Simulation summary

- Ca4NSbTe (space group Cmcm): PET-OMAD-S (machine-learned potential) shear modulus (Hill average) 32.83 GPa, Young's modulus (Hill average) 79.79 GPa, Poisson's ratio (Hill average) 0.215, longitudinal speed of sound in a polycrystal 4.770 km/s, transverse speed of sound in a polycrystal 2.874 km/s, elastic Debye temperature 322.4 K
- NiCo2GeSi2 (space group P4mm): PBEsol lowest optical phonon at the zone centre (negative if imaginary) 73.69 cm⁻¹
- elemental nitrogen (space group C222_1): r2SCAN+D3(BJ)-ATM volume 21.6 Å³ per atom
- Ta2GeP (space group Pc): PBEsol (remark: doubtful: the cell and its end members may not have kept one structure) energy of mixing from TaGe and TaP in the I41md structure 15.31 meV/atom
- silver indium disulfide (space group P-4m2): PBEsol (remark: without LO-TO splitting) highest zone-center phonon 289 cm⁻¹
- Sr4Au2AsP (space group P2/m): PET-MAD-S 1.6+D3(BJ) (machine-learned potential) (remark: without LO-TO splitting) highest zone-center phonon 238 cm⁻¹
- ZnSnS3 (space group R-3): r2SCAN hole mass (harmonic mean over directions) 0.549 m_e
- Mg2RhAl2In (space group C2/m): PBEsol bulk modulus 88 GPa
- MgCuInTe3 (space group Cm): optPBE-vdW electron effective mass 0.08 electron masses
- YTiNO2 (space group I2_12_12_1): r2SCAN formation energy -2.97 eV per atom
- MgMoN2 (space group P6_3/mmc), uniaxially strained by +1.6% along [11-20]: PBEsol volume 9.6 Å³ per atom; vs experimental value: unstrained MgMoN2 (P63/mmc): volume 9.68 Å³/atom (298 K, diffraction)
- LaMn2Ge2 (space group Fmmm): HSEsol calculated band gap 0.00 eV